First-principles data

When Ti3N2 [R-3c] (on the lattice of Zr3N2) is calculated with HSE12, the calculated band-gap energy is 0.00 eV. When CdZn4Se5 [R3m] (on the lattice of CdZn4S5) is calculated with HSE06, the calculated minimum vertical band gap is 2.413 eV. In experiments on Cd0.2Zn0.8Se (alloy, zincblende, F-43m), the band gap is 2.37 eV (film, 300 K, spectroscopic ellipsometry). When LuCuGa [P63/mmc] is calculated with PBEsol, the cell volume per atom is 17.5 Å3/atom. We ran HSE06 on InAlPb2 [P4/mmm] (remark: doubtful: it relaxed to a cell whose proportions differ from the given one's by over 8%; without LO-TO splitting) and found that its highest phonon wavenumber at q = 0 (without LO–TO splitting) is 171 1/cm.